Simulation summary

When MnPt3O6 in Cmmm is calculated with r2SCAN+U, the bulk modulus is 217 GPa.

When TiLaKO₄ in P4/nmm, #129 is calculated with DFT-r2SCAN, the distance to the next valence band is 0.10 eV.

When Rh2Sb in Pnma is calculated with DFT-r2SCAN, the volume is 16.1 Å³/atom. In experiments on Rh2Sb (Pnma), the volume is 15.89 Å³/atom (diffraction).

When AuTcPu₂ in P4/mmm, #123 is calculated with DFT-r2SCAN, the sizes of spin moments (with spin-orbit coupling, Pu) is 4.73 μB, the sizes of spin moments (with spin-orbit coupling, Tc) is 1.21 μB and the net spin moment (with spin-orbit coupling) is 9.57 μB per formula unit.

When W₂TbLiO₈ in P2/c, #13 is calculated with DFT-r2SCAN, the distance to the next valence band is 0.00 eV.

We ran r2SCAN+rVV10 on MnCl₆F₂ in C2/m, #12 and found that its mean Bader charge (Mn) is 1.86 e, its mean Bader charge (Cl) is -0.08 e and its mean Bader charge (F) is -0.69 e.

When GaPtRuMg in Pmmm, #47 is calculated with DFT-r2SCAN, the states at Fermi level with spin-orbit coupling is 0.34 per eV per atom.

When Na2SrBiH in P4/mmm is calculated with r2SCAN+rVV10, the field gradient Vzz (Na) is -0.08 ×10²¹ V/m², the field gradient's asymmetry (Na) is 0.25, the quadrupole coupling size (Na) is 0.201 MHz, the highest NQR line (Na) is 0.102 MHz, the field gradient Vzz (Sr) is 3.85 ×10²¹ V/m² and the field gradient's asymmetry (Sr) is 0.00.